DFT results

Crystal & Symmetry & Case & Theory & B$_{0}$ [GPa] & expt. \\
\hline
KLi$_{2}$BAs$_{2}$ & I4/mmm & - & r2SCAN meta-GGA & 28 & - \\
CeTa$_{3}$N$_{5}$ & Cmcm & - & DFT (PBE) & 236 & - \\
HfGeS & P4/nmm & - & r2SCAN meta-GGA & 133 & - \\
YbIrB4 & Cmmm & - & r2SCAN meta-GGA & 227 & - \\
Heusler DyAu₂In & - & - & DFT (PBE) & 92 & - \\
MnCr$_{3}$N$_{4}$ & P$\bar{6}$m2 & treated as non-magnetic & DFT (PBE) & 355 & - \\
K$_{2}$CdSnTe$_{4}$ & I$\bar{4}$2m & - & r2SCAN meta-GGA & 18 & - \\
La$_{3}$InB & Pm$\bar{3}$m & - & r2SCAN meta-GGA & 46 & - \\
Gd$_{2}$AuGe & Amm2 & - & r2SCAN meta-GGA & 82 & - \\
VMn$_{4}$CoAl$_{2}$ & R3m & - & r2SCAN meta-GGA & 104 & - \\
L12 Co$_{3}$Al & - & - & r2SCAN meta-GGA & 155 & - \\
CsKHg$_{2}$F$_{6}$ & P4/mmm & - & r2SCAN meta-GGA & 59 & - \\
LiBO2 & P21/c & - & r2SCAN+rVV10 & 68 & - \\
ilmenite-type TlSbO$_{3}$ & - & - & r2SCAN+rVV10 & 44 & - \\
WReB & Ima2 & - & r2SCAN meta-GGA & 376 & - \\
YMgB & P-3m1 & - & r2SCAN meta-GGA & 63 & - \\
Pd$_{6}$AuCd & P$\bar{6}$m2 & - & r2SCAN meta-GGA & 164 & - \\
LiLuZnAs$_{2}$ & P3m1 & - & r2SCAN meta-GGA & 72 & - \\
ScAl$_{2}$Si & P4/nmm & - & DFT (PBE) & 87 & - \\
Pd$_{5}$In$_{6}$ & P4/mmm & - & DFT (PBE) & 98 & - \\
Pb$_{2}$YSbO$_{6}$ & C2/c & - & r2SCAN meta-GGA & 118 & - \\
Li2In3 & P4/m & - & r2SCAN meta-GGA & 38 & - \\
chromium mononitride & P6$_{3}$/mmc & - & DFT (PBE) & 355 & CrN (Pnma): bulk modulus 262 GPa (powder, 295 K, synchrotron XRD in a diamond-anvil cell) \\
GdMg$_{3}$ & Pm$\bar{3}$m & - & DFT (PBE) & 38 & - \\
Zr2CS MAX phase & P63/mmc & - & r2SCAN meta-GGA & 172 & bulk modulus 186 GPa (MAX phase) \\
ScMn$_{2}$ Laves phase & - & treated as non-magnetic & r2SCAN meta-GGA & 183 & - \\
LiF & Fm-3m & - & DFT (PBE) & 67 & bulk modulus 67 GPa (rocksalt, adiabatic) \\
KZnVO$_{4}$ & Cc & - & r2SCAN meta-GGA & 35 & - \\
MgAuGa & P63/mmc & - & DFT (PBE) & 73 & - \\
tungsten dinitride & P6$_{3}$/mmc & - & r2SCAN meta-GGA & 378 & - \\
CaHgSi & P6$_{3}$/mmc & - & r2SCAN+rVV10 & 59 & - \\
TiV2C3 & I4/mmm & - & r2SCAN meta-GGA & 300 & - \\